DFT results

Q: What does PBE give for the (10-10) surface of wurtzite ZnO (P63mc) (11.2 Å film)?
A: The ionization energy is 5.68 eV.
Measurements on it find an ionisation energy of 8 eV ((10-10) face).

Task: estimate the LDA result for a 2D sheet of WNbTe₄ (Pmn2₁, #31) (4-layer).
Answer: cleavage energy E$_{cl}$ 0.44 J/m²

Q: What does PBEsol give for a Zn substitutional on Ga in wurtzite GaP (P6$_{3}$mc) (1 out of 18)?
A: The lattice constant a is 3.822 angstrom, the lattice constant c is 6.329 angstrom, the mean distance between the dopant and its 4 nearest neighbours is 2.335 angstrom and the relative variation of the volume per atom is -0.363 %.

Task: estimate the PBE result for the PbSrCl$_{4}$ (11$\bar{2}$0) surface (R$\bar{3}$m) (5.0 Å thick film).
Answer: calculated direct gap E$_{g}$,dir 4.159 eV

Task: estimate the PET-OMAD-S (machine-learned potential) result for the LiI (110) surface (Fm$\bar{3}$m) (4.3 Å thick film).
Answer: E$_{surf}$ 0.16 J/m²

Task: estimate the r2SCAN+SOC result for the neutral Si vacancy (5-fold site) in RhThSi$_{3}$ (I4mm) (vs. pure elements, 25 atoms/cell) (remark: doubtful: it includes the strain energy of another functional's geometry).
Answer: E$_{f}$ 1.65 eV

Q: What does SCAN give for an atomically thin sheet of alpha-GeSe (Pnma) (thickness of 2 layers)?
A: The EA is 3.57 eV.
Experimentally, GeSe (Pnma) has an electron affinity of 4.27 eV (ionisation energy less the band gap).

Q: What does PBE give for In5GaPSb5 (Cm)?
A: The formation energy from the elements is -0.12 eV atom⁻¹.

Task: estimate the PBE0@PBE result for zinc-blende CdS (F$\bar{4}$3m).
Answer: calculated band gap E$_{g}$ 2.74 eV
Experimentally, it has a band gap of 2.4 eV (zincblende, 300 K, direct).

Q: What does PBEsol give for Ga$_{4}$SbAs$_{3}$ (P$\bar{4}$3m)?
A: The bulk modulus K is 64 GPa.

Task: estimate the PBE+D4 result for a neutral Rb vacancy (site 2 of 8) in Rb (P1) (vs. pure elements, 24 atoms/cell).
Answer: E$_{f}$ 0.28 eV

Q: What does PET-OMat-S (machine-learned potential) give for Nb$_{2}$AsP (Cm)?
A: The isotropic shear modulus μ (Hill approximation) is 96.86 GPa, the Hill Young's modulus E$_{H}$ is 244.7 GPa, the ν$_{VRH}$ is 0.263, the polycrystalline longitudinal sound velocity is 6.505 km s⁻¹, the polycrystalline transverse sound velocity is 3.689 km s⁻¹ and the θ$_{D}$^el is 474.8 K.

Q: What does GFN1-xTB (tight binding) give for a neutral Se vacancy (site 3 of 3) in W2SSe3 (Pmn21) (24-atom cell)?
A: The calculated largest eigenvalue gap in the neighborhood of the Fermi level is 0.270 eV and the calculated energy separation between the highest filled and lowest empty states is 0.270 eV.

Q: What does r2SCAN give for YB$_{6}$ (Pm$\bar{3}$m)?
A: The density of states within about 0.4 eV of the Fermi energy is 0.118 states/eV per atom.

Task: estimate the HSE03 result for neutral antisite Se on the W sublattice in a sheet of WSe$_{2}$ (36 atoms/cell).
Answer: calculated largest eigenvalue gap in the neighborhood of the Fermi level 0.592 eV and calculated energy separation between the highest filled and lowest empty states 0.471 eV

Q: What does SevenNet-l3i5 (machine-learned potential) give for the Al$_{3}$Ir (11$\bar{2}$0) surface (R$\bar{3}$m) (4.3 Å thick film)?
A: The E$_{surf}$ is 1.34 J/m².

Q: What does PBE give for wurtzite MgTe (P63mc)?
A: The lattice constant a is 4.608 angstrom and the lattice constant c is 7.498 angstrom.
In experiments on it, a = 4.52, c = 7.33 Å (wurtzite).

Q: What does PBEsol give for Se substituting for Sb in Al6As2PSb3 (P31m) (16.7% Se)?
A: The calculated largest eigenvalue gap in the neighborhood of the Fermi level is 0.306 eV and the calculated energy separation between the highest filled and lowest empty states is 0.000 eV.

Q: What does rev-vdW-DF2 give for the (010) surface of Ta3CN2 (Amm2) (18.3 Å film) (remark: doubtful: it includes the strain energy of another functional's geometry)?
A: The E$_{surf}$ is 3.60 J/m².

Q: What does SevenNet-l3i5 (machine-learned potential) give for V$_{2}$NbTaP$_{4}$ (Cm)?
A: The volume per atom is 14.9 Å3/atom.

Task: estimate the HSE06@PBE result for SiGe (P1).
Answer: calculated largest eigenvalue gap in the neighborhood of the Fermi level 1.067 eV and calculated energy separation between the highest filled and lowest empty states 1.067 eV
When Si0.5Ge0.5 (alloy, amorphous) is measured, the optical gap is 1.43 eV (film, hydrogenated a-Si,Ge:H, about 50 at.% Ge, magnetron sputtered, Tauc plot).

Q: What does PBE give for Ti$_{2}$ZrHfSi$_{4}$Ge$_{4}$ (P2) (remark: doubtful: it includes the strain energy of another functional's geometry)?
A: The formation energy from the elements is -0.47 eV atom⁻¹.

Task: estimate the rSCAN result for the InCl (001) surface (Cmcm) (9.0 Å thick film).
Answer: EA 3.30 eV

Q: What does PBE give for the neutral Sc vacancy in AlGa$_{2}$ScO$_{6}$ (R3) (40 atoms/cell)?
A: The avg. 1NN radial relaxation around the defect (+ outward, − inward) is 0.129 angstrom and the maximum host-atom displacement is 0.374 angstrom.

Task: estimate the r2SCAN result for a neutral native Eu interstitial (Euᵢ) in Ru₄EuP₁₂ (Im3̄, #204) (34-atom supercell, elemental reference states) (remark: doubtful: it includes the strain energy of another functional's geometry).
Answer: E$_{f}$ 4.76 eV

Task: estimate the PBE+rVV10L result for SnGeSe$_{4}$ (P$\bar{3}$m1) (remark: doubtful).
Answer: density of states within about 0.4 eV of the Fermi energy 0.244 states/eV per atom

Q: What does PBEsol give for Sb$_{4}$AsPS$_{4}$ (Cm)?
A: The crystallographic density D$_{x}$ is 5.262 g/cm³, the average nearest-neighbor distance is 2.463 angstrom, the lattice constant a is 10.52 angstrom, the lattice constant b is 3.925 angstrom, the lattice constant c is 12.08 angstrom and the interaxial angle β in the conventional cell is 114.1 degrees.

Task: estimate the LDA result for the Al$_{2}$RhRu (110) surface (P4/mmm) (6.3 Å thick film).
Answer: calculated band gap E$_{g}$ 0.00 eV

Q: What does PBE give for GaInSc$_{10}$N$_{12}$ (C2/m)?
A: The volume per atom is 11.5 Å3/atom.

Task: estimate the r2SCAN result for a Pb substitutional on Sn in SnSr$_{2}$S$_{4}$ (Ama2) (1 out of 4).
Answer: lattice constant a 10.08 angstrom, lattice constant b 10.44 angstrom, lattice constant c 7.309 angstrom, mean distance between the dopant and its 4 nearest neighbours 2.502 angstrom and relative variation of the volume per atom 0.438 %

Q: What does r2SCAN give for the LuYO$_{3}$ (11$\bar{2}$0) surface (P3m1) (5.5 Å thick film)?
A: The average nearest-neighbor distance is 2.130 angstrom, the z$_{max}$ − z$_{min}$ of the slab's atomic positions is 4.150 angstrom and the shortest interatomic distance d$_{min}$ is 2.045 angstrom.

Task: estimate the LDA result for a Zn substitutional on Pt in L12 Au$_{3}$Pt (1 out of 8).
Answer: density of states within about 0.4 eV of the Fermi energy 0.343 states/eV per atom